Simulation summary

Calculations on Sr2MgBN3 (P4/mmm) with r2SCANh yield a calculated energy gap of 1.51 eV.
Calculations on PtRh2 (P-3m1) (on the lattice of PtPd2) with OFR2 yield a calculated energy gap of 0.00 eV.
Experimentally, unstrained ZnTe (zinc blende, F-43m) has a band gap of 2.25 eV. Calculations on ZnTe (F-43m) (+0.8% uniaxial strain along [111]) with r²SCAN yield a calculated energy gap of 1.74 eV.
With PBEsol+D3(BJ), we obtain for MgGa2SiN4 (I-42m) (+3% biaxial strain in the (001) plane, other dimensions held) a calculated energy gap of 2.32 eV.
With GGA-PBEsol, we obtain for CsVTeSe2 (P-1) a calculated energy gap of 0.00 eV.
Calculations on RbClF (I4/mmm) with HSE yield a calculated energy gap of 4.51 eV.
With GGA-PBEsol, we obtain for ZrNbSn (I4/mmm) a calculated energy gap of 0.00 eV.
Calculations on SnGe5Si2 (Cmm2) (+1.5% biaxial strain in the (001) plane) with HSE yield a calculated energy gap of 0.35 eV.
Calculations on K2AlTlI6 (R3) with SCAN yield a calculated energy gap of 2.24 eV.
Calculations on CaMgTl2BrCl5 (P1) (at 1 GPa) with HSE yield a calculated energy gap of 4.61 eV.
Experimentally, unstrained BaZnBO3F (P-6) has an optical gap of 5.56 eV (UV cut-off). With RS-DDH, we obtain for BaZnBO3F (P-6) (+2% biaxial strain in the (11-20) plane) a calculated energy gap of 6.89 eV.
Calculations on RbGaCl3 (C2/m) with HSE yield a calculated energy gap of 5.10 eV.
With rVV10, we obtain for InSb3STe5 (Pm) a calculated energy gap of 0.00 eV.
Calculations on YCu3As2 (P-3m1) (on the lattice of YCu3P2) with WC yield a calculated energy gap of 0.00 eV.
With HISS+SOC, we obtain for Hf3AlN2 (Immm) a calculated energy gap of 0.00 eV.
Calculations on In5Sn (C2/m) with HSE yield a calculated energy gap of 0.00 eV.
Calculations on Cs2PuBrCl5 (Cm) with HSE yield a calculated energy gap of 2.82 eV.
Calculations on Si2GeSn (Fmm2) with HSE yield a calculated energy gap of 0.38 eV.
Calculations on Rb2NaInI3Cl (Pm) with evGW0@r2SCAN yield a calculated energy gap of 4.75 eV.
With SCAN+rVV10, we obtain for TaNb3Mo4 (Pmmm) (+1.6% uniaxial strain along [010]) a calculated energy gap of 0.00 eV.
With HSE, we obtain for PbSnSeTe (Amm2) (-1% biaxial strain in the (010) plane) (remark: doubtful: the k-points may have missed a band edge, or a crossing of bands) a calculated energy gap of 0.42 eV.
When AlAs (F-43m) is measured, the band gap is 2.16 eV (298 K). Calculations on zinc-blende AlAs (F-43m) with GW (G₀W₀@PBE) yield a calculated energy gap of 2.02 eV.
Experiment gives unstrained BaMoO4 (scheelite, I41/a) an optical gap of 4.3 eV (powder, solid-state synthesis at 900 C, crystallite size 154 nm, UV-Vis absorption). With PBEsol+U, we obtain for scheelite-type BaMoO4 (I4_1/a) (+2.4% uniaxial strain along [100]) a calculated energy gap of 4.28 eV.
Calculations on Sc2Sn (P6_3/mmc) (on the lattice of Ti2Sn) with HISS yield a calculated energy gap of 0.00 eV.